Calculated properties

Crystal  Space group  System  Theory  Result  measured
ytterbium  Fm-3m  -  r2SCAN meta-GGA  volume 35.1 Å³/atom  volume = 41.28 Å³/atom (diffraction)
ZnBe2Te3  Cc  -  derived from HSE06, and from the study of doping limits (r2SCAN, against HSE06's band edges)  span between the two doping limits 2.67 eV  -
Y4Sb3Se  R-3m  (01-18) surface  r2SCAN meta-GGA  work function 3.48 eV  -
La2SiN3  Cmce  neutral vacancy on the nitrogen sublattice  r2SCAN meta-GGA  change of the net moment by a vacancy 0.00 μB  -